Calculated properties

Q: What does r²SCAN give for the (1 0 0) facet of orthorhombic NiSi2Y (Cmcm, No. 63) (outermost layer NiSi2Y, subsurface NiSi2Y)?
A: The Y surface-atom displacement along the outward normal, referenced to the slab center is -0.07 Å, the Ni surface-atom displacement along the outward normal, referenced to the slab center is -0.05 Å and the Si surface-atom displacement along the outward normal, referenced to the slab center is 0.10 Å.

Task: estimate the r²SCAN result for neutral V_Sr in monoclinic Ba2IrO6Sr (C2/m, No. 12) (Sr-rich).
Answer: E_f 7.33 eV

Task: estimate the r²SCAN result for the (100) surface of Zn2Ti3O8 (C2/m) (ending in Zn over 4 O).
Answer: Zn surface-atom displacement along the outward normal, referenced to the slab center -0.41 Å

Task: estimate the r2SCAN with HSE06 band edges result for V_Ru in marcasite-type ruthenium ditelluride (remark: further charges may be stable).
Answer: no. of unpaired e⁻ (charge 0) 0.00, no. of unpaired e⁻ (charge -1) 1 and no. of unpaired e⁻ (charge -2) 0.00

Q: What does HSE06 give for the (0 1 0) facet of monoclinic F8GeZn3 (Cm, No. 8) (outermost layer F8GeZn3, subsurface F8GeZn3, from the bulk band edges)?
A: The electron affinity is 2.36 eV.

Task: estimate the HSE06 result for Fe_Sc in rhombohedral Ba3O9Sc4 (R-3m, No. 166) (site 6c at 0 0 0.28).
Answer: (2+/+) thermodynamic transition level above the valence band edge 0.49 eV, (2+/+) thermodynamic transition level below the conduction band edge 4.47 eV, (+/0) thermodynamic transition level above the valence band edge 0.58 eV, (+/0) thermodynamic transition level below the conduction band edge 4.38 eV, (0/-) thermodynamic transition level above the valence band edge 3.15 eV and (0/-) thermodynamic transition level below the conduction band edge 1.80 eV

Q: What does r²SCAN give for a dilute P solute in NbSiAs (P4/nmm) (remark: it replaces As; with a chemical potential of -0.63 eV for the replaced atom)?
A: The enthalpy of dissolution of the solute from its elemental form is -0.79 eV.

Task: estimate the r2SCAN with HSE06 band edges result for Sm_Ca in orthorhombic AsBiCa2O6 (Cmc2_1, No. 36).
Answer: number of unpaired electrons outside 4f shells in charge state +1 0.00, number of unpaired electrons outside 4f shells in charge state 0 1 and number of unpaired electrons outside 4f shells in charge state -1 0.00

Q: What does r2SCAN+U give for the (1 0 -1) facet of triclinic CoNa4O4 (P-1, No. 2) (outermost layer Na, subsurface NaO)?
A: The magnetization integrated within the sphere around each topmost O atom is 0.41 Bohr magnetons and the magnetization integrated within the sphere around each topmost Co atom is 2.97 Bohr magnetons.

Task: estimate the r²SCAN result for the (1 1 0) facet of tetragonal Ag2O12SrV4 (P4/nbm, No. 125) (outermost layer half a layer of SrAg, subsurface 2 O).
Answer: energy of occupied surface states above the valence band maximum 0.26 eV, offset of the empty surface band minimum below the bulk CBM 0.26 eV and directionally averaged tensile surface stress -0.7 N/m

Task: estimate the r²SCAN result for the (1 3 1) facet of orthorhombic Al2NiPt2ZnZr3 (Amm2, No. 38) (outermost layer NiAl, subsurface Zr and, on the other side, outermost layer 2 Pt, subsurface 2 Zr).
Answer: surface energy γ̄ (mean of top and bottom surfaces) 1.80 J/m2 and tensile surface stress averaged over both faces and all in-plane directions 1.7 N/m

Task: estimate the r2SCAN+rVV10 result for triclinic I3LiZn (P-1, No. 2).
Answer: calculated E_gap 3.44 eV

Q: What does r²SCAN give for the (010) surface of La2Mg4IrPd (Amm2) (ending in La2Mg4IrPd over La2Mg4IrPd)?
A: The La surface-atom displacement along the outward normal, referenced to the slab center is -0.10 Å, the Pd surface-atom displacement along the outward normal, referenced to the slab center is -0.20 Å and the Ir surface-atom displacement along the outward normal, referenced to the slab center is -0.33 Å.

Task: estimate the r²SCAN result for neutral V_Zr in tetragonal zirconium monosulfide (ZrS) (P4/nmm, No. 129) (Zr-rich).
Answer: E_f (unrelaxed) 0.77 eV and net moment change 0.0 Bohr magnetons

Q: What does r²SCAN give for the (0001) facet of hexagonal ErMn2 (P6_3/mmc, No. 194) (outermost layer half a layer of Mn, subsurface Er) (remark: 4f moments left out)?
A: The magnetization integrated within the sphere around each topmost Mn atom is 4.03 Bohr magnetons.

Q: What does HSE06 give for Al_Zn in tetragonal Cd2MgSe4Zn (I-4, No. 82)?
A: The (+/0) thermodynamic transition level above the valence band edge is 2.20 eV and the (+/0) thermodynamic transition level below the conduction band edge is 0.03 eV.

Q: What does r²SCAN give for a neutral O vacancy in Bi4O4Se3 (Amm2) (site 2b at 0.5 0 0.61, O-rich) (remark: Another defect let the crystal relax to a form that is 5 meV per atom lower, so the crystal is unstable at 0 K, and these numbers are for the undistorted form)?
A: The E_f (unrelaxed) is 3.54 eV and the net moment change is 0.0 Bohr magnetons.

Q: What does r²SCAN give for the (0 0 1) facet of monoclinic Ag2F8NiRh (P2/m, No. 10) (outermost layer half a layer of Ag, subsurface 2 F)?
A: The WF is 6.25 eV.

Q: What does r²SCAN give for the (1 0 1) facet of tetragonal InIr2Nb2Sb (I-42d, No. 122) (outermost layer Ir, subsurface NbSb, from the bulk band edges)?
A: The electron affinity is 3.85 eV.

Task: estimate the r²SCAN result for the (1 0 0) facet of orthorhombic LaRhSn2 (Cmcm, No. 63) (outermost layer LaRhSn2, subsurface LaRhSn2).
Answer: WF 3.88 eV

Task: estimate the HSE06 result for Al_Si in monoclinic GeN4SiZn2 (P2_1, No. 4) (remark: further charges may be stable).
Answer: (0/-) thermodynamic transition level above the valence band edge 0.54 eV and (0/-) thermodynamic transition level below the conduction band edge 3.62 eV

Task: estimate the HSE06 result for the (1 0 0) facet of orthorhombic CaO6SrTi2 (Pmc2_1, No. 26) (outermost layer SrO, subsurface O, from the bulk band edges).
Answer: VBM depth below vacuum 4.38 eV

Q: What does DD-RSH-CAM give for interstitial Ag in MgAgSb (I-4c2)?
A: The (+/0) thermodynamic transition level above the valence band edge is 0.15 eV and the (+/0) thermodynamic transition level below the conduction band edge is 0.00 eV.

Task: estimate the r2SCAN+rVV10 with HSE06 band edges result for Li_i in monoclinic O8P2W (C2/m, No. 12) (remark: further charges may be stable).
Answer: (+/0) thermodynamic transition level above the valence band edge 2.60 eV and (+/0) thermodynamic transition level below the conduction band edge 0.99 eV

Q: What does r2SCAN with HSE06 band edges give for V_O in monoclinic La5NO2S4 (C2/m, No. 12) (site 4i at 0.5 0 0.09, in the growth that favours it most) (remark: further charges may be stable)?
A: The energy of defect formation with the Fermi level at the gap centre is -0.04 eV.

Task: estimate the r²SCAN result for the (0 0 1) facet of orthorhombic CaPtSb (Pnma, No. 62) (outermost layer PtSb, subsurface Ca).
Answer: Sb surface-atom displacement along the outward normal, referenced to the slab center 0.12 Å and Pt surface-atom displacement along the outward normal, referenced to the slab center -0.46 Å

Task: estimate the r²SCAN result for four-layer hexagonal barium ruthenate.
Answer: average volume per atom 13.7 Å³ per atom
Experimentally, BaRuO3 (R-3m) has a volume of 13.78 Å³/atom (diffraction).

Task: estimate the r²SCAN result for the (3 0 1) facet of tetragonal FeNi8 (I4/mmm, No. 139) (outermost layer FeNi8, subsurface FeNi8).
Answer: Ni surface-atom displacement along the outward normal, referenced to the slab center -0.02 Å and Fe surface-atom displacement along the outward normal, referenced to the slab center -0.01 Å

Q: What does r2SCAN with HSE06 band edges give for V_Cu in tetragonal CuInSe4Zn2 (I-42m, No. 121) (in the growth that favours it most)?
A: The ΔEf(q = 0) with the Fermi energy at the VBM is 0.78 eV and the ΔEf(q = -1) with the Fermi energy at the VBM is 0.84 eV.

Task: estimate the r2SCAN with HSE06 band edges result for Se_i in tetragonal Ga2SeSi (I-42d, No. 122) (in the growth that favours it most) (remark: further charges may be stable).
Answer: ΔEf(q = 0) with the Fermi energy at the VBM 2.92 eV, ΔEf(q = -1) with the Fermi energy at the VBM 4.57 eV and ΔEf(q = -2) with the Fermi energy at the VBM 5.95 eV

Task: estimate the r²SCAN result for the (10-10) facet of hexagonal CuInNd (P-62m, No. 189) (outermost layer half a layer of CuInNd, subsurface In).
Answer: Cu surface-atom displacement along the outward normal, referenced to the slab center -0.30 Å, In surface-atom displacement along the outward normal, referenced to the slab center 0.05 Å and Nd surface-atom displacement along the outward normal, referenced to the slab center -0.16 Å

Task: estimate the HSE06 result for the N_i–Ge_Al center in aluminum nitride (AlN).
Answer: association energy for Fermi level at the valence band maximum (positive if bound) -1.48 eV, association energy for Fermi level in the middle of the gap (positive if bound) 0.82 eV and association energy for neutral defects (positive if bound) 3.35 eV